Simulation summary

Q: What does GFN1-xTB (tight binding) give for β-tin (+1% equibiaxial strain in (110))?
A: The V/N is 22.5 Å³/atom.
Experimentally, unstrained Sn (I41/amd) has a volume of 27.05 Å³/atom (diffraction).

Task: estimate the LDA result for Mg3Zn3S5Se [P3m1].
Answer: harmonic average of the effective mass of holes over crystal directions 0.411 m_e